DFT results

| Formula | Symmetry | System | Functional | Remark | Result | experiment |
|---|---|---|---|---|---|---|
| SnGe<sub>11</sub> | Pm | - | WC | - | electronic density of states near the Fermi level (within about 0.4 eV) 0.056 states/eV per atom | - |
| Rb<sub>2</sub>TeBr<sub>6</sub> | I4/m | (101) surface, 12.4 Å thick film | HSEsol | - | calculated E<sub>gap</sub> 2.93 eV | bulk Rb2TeBr6 (Fm-3m): optical gap = 2.07 eV (powder, UV-visible absorption edge) |
| Ti<sub>6</sub>VCrMn<sub>8</sub> | I4/mmm | - | vdW-DF3-opt2 | doubtful: the average over energy may be far from the value at the Fermi level itself, and can even change the other way | electronic density of states near the Fermi level (within about 0.4 eV) 0.924 states/eV per atom | - |
| gamma-CuI | F-43m | (110) surface, 10.5 Å thick film | DFT (PBEsol) | - | surface energy 0.16 J/m² | - |
| Mg3Y2 | P4/mmm | - | MEAM (force field) | - | arithmetic mean of the Voigt and Reuss shear moduli 20.72 GPa; VRH-averaged elastic modulus E 53.61 GPa; C<sub>11</sub> 59.68 GPa; C<sub>12</sub> 35.72 GPa; C<sub>13</sub> 35.07 GPa; C<sub>33</sub> 58.91 GPa | - |
| BiAlF<sub>6</sub> | R-3 | Bi-site Sn (Sn<sub>Bi</sub>), site fraction 1/4 | HSE06 hybrid DFT | - | calculated max. energy gap near E<sub>F</sub> 3.100 eV; calculated HOMO-LUMO energy gap ΔE<sub>HL</sub> 1.643 eV; net μ<sub>spin</sub> per cell 1 Bohr magnetons; maximum site-projected spin moment 0.318 Bohr magnetons | - |
| AgAu<sub>3</sub>In<sub>4</sub>O<sub>8</sub> | R-3m | - | OFR2 | doubtful: it includes the strain energy of another functional's geometry | E<sub>mix</sub> (ref. AgInO<sub>2</sub> and AuInO<sub>2</sub>, both R-3m) -9.789 meV/atom | - |
| CrIrNi | P2<sub>1</sub>/m | (010) surface, 10.4 Å thick film | r2SCAN meta-GGA | - | surface energy 2.61 J/m² | - |
| Sr<sub>2</sub>PdO<sub>4</sub> | Pbam | - | HSE06 hybrid DFT | - | calculated lowest direct bandgap 2.552 eV | - |
| Sc<sub>4</sub>Cu<sub>2</sub>ZnAl | R-3m | (11-20) surface, 4.6 Å thick film | r2SCAN meta-GGA | - | calculated E<sub>gap</sub> 0.00 eV | - |
| Ga<sub>7</sub>AsSb<sub>6</sub> | Imm2 | - | HSE06 hybrid DFT | - | calculated max. energy gap near E<sub>F</sub> 0.626 eV; calculated HOMO-LUMO energy gap ΔE<sub>HL</sub> 0.626 eV | - |
| Bi2InS4I | C2/m | - | HSE06 hybrid DFT | - | cell volume per atom 28.0 A^3/atom | - |
| Ni7Ag2 | P-31m | neutral Ni vacancy (next to 6 Ag and 6 Ni), 27-atom cell | rVV10 | - | electronic density of states near the Fermi level (within about 0.4 eV) 1.392 states/eV per atom; near-E<sub>F</sub> spin polarization -61.40 %; maximum site-projected spin moment 0.641 Bohr magnetons | - |
| Cu<sub>2</sub>MoWO<sub>7</sub> | P-1 | - | r²SCAN+rVV10 | doubtful: it includes the strain energy of another functional's geometry | E<sub>mix</sub> (ref. Cu<sub>2</sub>Mo<sub>2</sub>O<sub>7</sub> and Cu<sub>2</sub>W<sub>2</sub>O<sub>7</sub>, both P-1) -3.673 meV/atom | - |
| MgZr5Zn4 | P4/mmm | (101) surface, 6.5 Å film | HSE06 hybrid DFT | - | electronic density of states near the Fermi level (within about 0.2 eV) 0.617 states/eV per atom | - |
| HfVMo<sub>14</sub> | Cmmm | neutral Mo vacancy defect (Va<sub>Mo</sub>) (site 6 of 6), 32-atom host supercell | mBEEF | - | electronic density of states near the Fermi level (within about 0.4 eV) 0.623 states/eV per atom | - |
| Ta5Mo4Co | - | (110) film, about 9 Å thick, with Ni for the outermost Co | DFT (PBEsol) | - | vacuum work function 4.72 eV | - |
| L12 Fe<sub>3</sub>Ge | - | (111) surface, 8.3 Å thick film | r²SCAN+rVV10 | doubtful: it includes the strain energy of another functional's geometry | surface energy 1.98 J/m² | - |
| CuInTe<sub>2</sub> | Pmn2<sub>1</sub> | - | r2SCAN meta-GGA | - | a 4.426 Å; b 8.871 Å; length of lattice vector c 6.208 Å; volumetric mass density 5.907 g/cm^3; mean NN distance 2.634 Å; minimum interatomic distance 2.575 Å | CuInTe2 (chalcopyrite, I-42d): density = 6.1 g/cm³ |
| IrCo2 | C2/m | (001) surface, 17.5 Å film | DFT (PBEsol) | - | surface energy 2.72 J/m² | - |
| Fe<sub>2</sub>Co<sub>5</sub>Si | Pbam | - | HSE06 hybrid DFT | doubtful: it includes the strain energy of another functional's geometry | E<sub>form</sub> -0.29 eV atom⁻¹ | - |
| ZrMn<sub>6</sub>GaSn<sub>5</sub> | P-6m2 | neutral interstitial Sn (Sn<sub>i</sub>), 39-atom host supercell | r²SCAN+rVV10 | doubtful | net μ<sub>spin</sub> per cell 59.38 Bohr magnetons | - |
| Y<sub>4</sub>CN | Imma | (110) surface, 5.0 Å thick film | DFT-LDA | - | vacuum work function 2.04 eV | - |
| SrCu<sub>4</sub>Sn<sub>2</sub> | I4/mcm | - | DFT (PBEsol) | - | electronic density of states near the Fermi level (within about 0.4 eV) 0.289 states/eV per atom | - |
| Mg<sub>4</sub>Sc<sub>6</sub>HfZr | I4/mmm | - | PET-MAD-S 1.6 (machine-learned potential) | - | K<sub>0</sub> 52 GPa | - |
| Sr<sub>2</sub>HfSnO<sub>6</sub> | P2<sub>1</sub>/c | Hf-site Zr (Zr<sub>Hf</sub>), site fraction 1/4 | MACE-MPA-0 (machine-learned potential) | - | substitutional energy 0.75 eV | - |
| Cr2Ga2Se3S3 | Cm | - | r²SCAN+rVV10 | - | average distance d<sub>avg</sub> from Se to the 3 nearest atoms 2.480 Å; average distance d<sub>avg</sub> from S to the 3 nearest atoms 2.370 Å | - |
| Zn3S2Te | Imm2 | neutral Zn vacancy (next to 3 S and 1 Te), 30-atom cell | r²SCAN+D3(BJ) | doubtful | net μ<sub>spin</sub> per cell 0.432 Bohr magnetons; maximum site-projected spin moment 0.079 Bohr magnetons | - |
| Ca<sub>3</sub>La<sub>2</sub> | R-3m | (11-20) surface, 5.6 Å thick film | BEEF-vdW | - | calculated E<sub>gap</sub> 0.00 eV | - |
| MnFe<sub>2</sub>Co<sub>3</sub> | P4/mmm | - | DFT (PBEsol) | - | C<sub>13</sub> 155.4 GPa; C<sub>33</sub> 321.6 GPa; C<sub>44</sub> 145.2 GPa; maximum site-projected spin moment 2.999 Bohr magnetons; Voigt-Reuss-Hill Poisson ratio ν<sub>VRH</sub> 0.267; polycrystalline longitudinal sound velocity 6.574 km s⁻¹ | - |
| LaY<sub>4</sub>Al<sub>2</sub> | R-3m | (10-11) surface, 4.5 Å thick film | DFT (PBEsol) | - | vacuum work function 3.19 eV | - |
| GaTeSiAs | P3m1 | sheet, 4 layers thick | HSE06+D3 | - | mean NN distance 2.453 Å; vertical distance between the top and bottom atoms 29.71 Å; average layer-to-layer distance 8.318 Å | - |